DFT-LDA gives monoclinic La2CdSnO6 (P21/c, No. 14) (strained +1.2% in shear between [100] and [010]) a calculated direct gap E_g,dir of 1.140 eV. GW (G₀W₀@PBEsol) gives trigonal AlBN2 (P3m1, No. 156) ((0001) biaxial strain, ε = -4.5%) a calculated band gap of 4.60 eV. PBEsol+D3 predicts that tetragonal Cu2GaAlTe4 (I-4, No. 82) has a harmonic mean of the directional hole effective masses of 0.193 m₀. r2SCAN meta-GGA gives tetragonal Na3BiO4 (I-42m, No. 121) a calculated band gap of 2.06 eV. Experiment gives Na3BiO4 (monoclinic, P2/c) a band gap of 2.61 eV (powder).